Calculated properties

At the r²SCAN level, 1H-CaAlSi (space group P-6m2, #187) shows a minimum principal-axis plasma energy ħω_p,min of 3.56 eV, a solar absorptivity of a planar surface of 55 %, a plasmonic FOM (−Re ε/Im ε) at 532 nm of 0.00, a reflectivity R(λ = 532 nm) of 43 %, a visible light transmittance of a film 10 nm thick of 43 % and a reflectance difference between polarizations at 532 nm of 4 points. At the r2SCAN+rVV10 level, KBC4N4 (space group I4_1/a, #88) shows a static k value of 4. At the r2SCAN+rVV10 level, K4Li3Be3(BF4)F12 (space group Cc, #9) shows an atomic volume of 15 Å³ per atom. According to r2SCAN+rVV10, Zn2SbBF4 (space group P2_12_12_1, #19) has a calculated minimum vertical gap between the valence and conduction bands of 3.06 eV. According to HSE06, CsIn(SeO3)2 (space group R-3m, #166) has a calculated minimum vertical gap between the valence and conduction bands of 5.40 eV. At the r2SCAN+U level, layered LiCrO2 (space group R-3m, #166) shows a theoretical density of 4.33 g/cm³ and an energy relative to the most stable decomposition products of -139 meV atom⁻¹. At the r²SCAN level, HgIn (space group R-3m, #166) shows a calculated E_gap of 0.0 eV. In experiments on HgIn (R-3m), the band gap is 0 eV (a metal, no gap). At the r²SCAN level, HfPtSi (space group Pnma, #62) shows an atomic volume of 16 Å³ per atom. In experiments on HfPtSi (Pnma), the volume is 15.91 Å³/atom (diffraction).